First-principles data

HSE run on Pd4AuSn (C2/m), (110) surface, 14.2 Å film finished: calculated band gap = 0.00 eV
GGA-PBEsol run on NaCl-type indium monotelluride, hafnium incorporated on the indium sublattice (Hf_In), site fraction 1/16 finished: substitution energy = -0.57 eV
r²SCAN run on Hf3Zr4CN6 (P1, No. 1), boron incorporated on the nitrogen sublattice (B_N) (site 1 of 6), site fraction 1/12 finished: lattice constant a = 3.252 Å, lattice constant b = 5.640 Å, lattice constant c = 9.753 Å, mean distance from the doped site to its 6 nearest neighbours = 2.295 Å, change in volume per atom = 1.387 %
r²SCAN+D3(BJ) run on TaW3S5Se3 (P3m1, No. 156), neutral tungsten vacancy (V_W) (site 1 of 3), 36-atom simulation cell finished: density of states within about 0.4 eV of the Fermi level = 0.320 states/eV per atom
GGA-PBEsol run on FeCu2Al4 (R-3m), (0001) surface, 6.6 Å film finished: net magnetic moment = 0.09 μB per atom
GGA-PBEsol run on KTlI2 (R-3m, No. 166) finished: volume = 42.2 Å³ per atom
PET-OMAD-S (machine-learned potential) run on LaTaO4 (lanthanum tantalate) (I41/a, No. 88), (001) face, 8.6 Å thick film finished: surface energy = 0.41 J/m²
r²SCAN run on UPtAl (P-62m, No. 189) finished: net magnetic moment = 0.79 μB per atom [experiment: saturation moment per atom = 0.46 μB (magnetisation along the easy c axis)]
r²SCAN+D3(BJ) run on HfSn2S4Se2 (C2/m) finished: mean spacing of the layers = 6.081 Å
HSE run on NaSe (sodium diselenide) (P63/mmc, No. 194), (11-20) face, 7.0 Å thick film finished: ionization potential = 4.76 eV
r²SCAN+D3(BJ) run on In2BP3 (I-4m2, No. 119) (remark: doubtful) finished: mean electron effective mass = 0.26 electron masses
r²SCAN run on Zr6GaBi2 (P-62m, No. 189), neutral antisite zirconium on the bismuth sublattice (Zr_Bi), 27-atom simulation cell finished: density of states within about 0.4 eV of the Fermi level = 0.657 states/eV per atom
r²SCAN run on PtPd4Cu4 (I4/mmm), (100) surface, 8.0 Å film finished: density of states within about 0.2 eV of the Fermi level = 1.045 states/eV per atom
r²SCAN run on Hf3SiN, (110)-oriented film, with a thickness of about 10 Å, orientation given in the ordered crystal's own axes finished: work function = 3.70 eV
HSE run on Rb2KOCl (Cmcm, No. 63), (110) face, 11.8 Å thick film finished: ionization potential = 2.68 eV
GGA-PBEsol run on Mg2Rh (P-62m, No. 189) finished: lowest optical phonon at the zone centre (negative if imaginary) = 53.54 cm⁻¹
LAK run on Nb3VO10 (P1, No. 1) (remark: doubtful: it includes the strain energy of another functional's geometry) finished: energy of mixing from Nb2O5 and V2O5 in the C2/c structure = 10.93 meV/atom
HSE run on SrRhZn (P4/nmm, No. 129), (100) face, 11.2 Å thick film (remark: doubtful: it includes the strain energy of another functional's geometry) finished: surface energy = 0.87 J/m²
AM05 run on Ta2Mo3 (R-3m, No. 166), (0001) face, 4.6 Å thick film finished: density of states within about 0.2 eV of the Fermi level = 1.252 states/eV per atom
r²SCAN run on DyCo2Si2 (I4/mmm, No. 139), (100) face, 3.8 Å thick film (remark: doubtful: the cell isn't fully relaxed) finished: surface energy = 2.15 J/m²
GGA-PBEsol run on Fe6NiGaN2 (Fm-3m, No. 225), neutral nickel vacancy (V_Ni), 40-atom simulation cell finished: density of states within about 0.4 eV of the Fermi level = 0.998 states/eV per atom, spin polarisation near the Fermi level = -19.22 %, net spin moment of the cell = 34.14 μB, largest spin moment on one atom = 1.558 μB
r²SCAN run on Na2PbMnBr6 (R3, No. 146), sulfur incorporated on the bromine sublattice (S_Br) (site 1 of 2), site fraction 1/18 finished: net spin moment of the cell = 14 μB, largest spin moment on one atom = 4.606 μB
HSE run on CaNi2In2 (C2/m, No. 12), (010) face, 8.0 Å thick film (remark: doubtful: it includes the strain energy of another functional's geometry) finished: surface energy = 1.01 J/m²
r²SCAN+rVV10 run on MnB2TiO6 (R-3, No. 148) finished: calculated widest gap near the Fermi level = 1.798 eV, calculated gap between filled and empty levels = 1.798 eV
PET-MAD-S 1.6 (machine-learned potential) run on Zr5Si3 (Fmmm, No. 69), molybdenum incorporated on the zirconium sublattice (Mo_Zr) (14-fold site), site fraction 1/20 finished: substitution energy = 0.25 eV
HSE run on Zr3CoGe2 (Pnma, No. 62), (001) face, 5.2 Å thick film finished: density of states within about 0.2 eV of the Fermi level = 0.555 states/eV per atom
DFT-LDA run on LaYO3 (lanthanum yttrium oxide) (C2/m, No. 12) finished: calculated band gap = 3.87 eV
PET-MAD-S 1.6 (machine-learned potential) run on SrCaAg4Al4 (Imma, No. 74) finished: transverse speed of sound in a polycrystal = 2.053 km/s, elastic Debye temperature = 247.3 K
HSE run on Mg2RhBiO6 (R3), Ti substituting for Rh, 1 in 4 finished: calculated widest gap near the Fermi level = 1.632 eV, calculated gap between filled and empty levels = 0.000 eV
HSE12 run on SrCa5Zn6 (Cmmm, No. 65), (010) face, 7.8 Å thick film finished: density of states within about 0.2 eV of the Fermi level = 0.577 states/eV per atom
r²SCAN run on Ti2Ag (I4/mmm, No. 139), calcium incorporated on the titanium sublattice (Ca_Ti), site fraction 1/18 finished: density of states within about 0.4 eV of the Fermi level = 0.663 states/eV per atom
r²SCAN+rVV10 run on AgCo2GaF8 (Cmmm) (remark: not the ground state) finished: largest spin moment on one atom = 2.681 μB